Calculated properties

compound; symmetry; functional; remark; result; measured
ScCoBi7; P3m1; r²SCAN+rVV10; -; "largest atomic moment 1.57 μB; magnetisation 0.00 T; size of the spin polarisation at Fermi level 0.00 %; lead of parallel spins over the best other order -15 meV per magnetic atom"; -
Cu3HfO5; C2; r²SCAN; -; "largest atomic moment 0.61 μB; magnetisation 0.00 T; lead of parallel spins over the best other order -34 meV per magnetic atom"; -
Mn4Rh3Pt; P4/mmm; r²SCAN; -; "largest atomic moment 3.79 μB; magnetisation 0.00 T; size of the spin polarisation at Fermi level 0.00 %; lead of parallel spins over the best other order -14 meV per magnetic atom"; -
La3Co2C3; P21/c; r²SCAN; -; "largest atomic moment 0.72 μB; magnetisation 0.00 T; size of the spin polarisation at Fermi level 0.00 %; lead of parallel spins over the best other order -13 meV per magnetic atom"; -
triclinic Cu1 Hf1 Ni1 O4; #2; r²SCAN+U; -; "largest atomic moment 1.65 μB; magnetisation 0.05 T"; -
trigonal Ga1 N6 Nb3; #164; r²SCAN; the magnetic order is undecided; "largest atomic moment 0.08 μB; magnetisation 0.02 T; size of the spin polarisation at Fermi level 62 %"; -
Sr2YCrO5; P4/nmm; r²SCAN+U; -; "largest atomic moment 2.29 μB; magnetisation 0.00 T; lead of parallel spins over the best other order -1.7 meV per magnetic atom"; -
SrCoMoN3; Cc; r²SCAN+rVV10; -; "largest atomic moment 1.63 μB; magnetisation 0.00 T; lead of parallel spins over the best other order -60 meV per magnetic atom"; -
orthorhombic Eu2 Mo1 O4; #61; r²SCAN+U; the magnetic order is undecided; "largest atomic moment 6.35 μB; magnetisation 0.00 T; size of the spin polarisation at Fermi level 0.00 %; lead of parallel spins over the best other order -36 meV per magnetic atom"; -
orthorhombic B1 Y6; #51; r²SCAN; the magnetic order is undecided; "largest atomic moment 0.41 μB; magnetisation 0.19 T; size of the spin polarisation at Fermi level 2 %; lead of parallel spins over the best other order 0.0 meV per magnetic atom"; -
tetragonal Fe1 Ge2; #123; GGA-PBEsol; the magnetic order is undecided; "largest atomic moment 0.17 μB; magnetisation 0.04 T; size of the spin polarisation at Fermi level 35 %; lead of parallel spins over the best other order 2 meV per magnetic atom"; Fe1 Ge2 (tetragonal Al2Cu type, I4/mcm): ordered moment = 1.2 μB (for Fe)
monoclinic Mo2 O6 Sn1; #15; r²SCAN+U+rVV10; the magnetic order is undecided; "largest atomic moment 0.58 μB; magnetisation 0.21 T; size of the spin polarisation at Fermi level 100 %; lead of parallel spins over the best other order 3 meV per magnetic atom"; -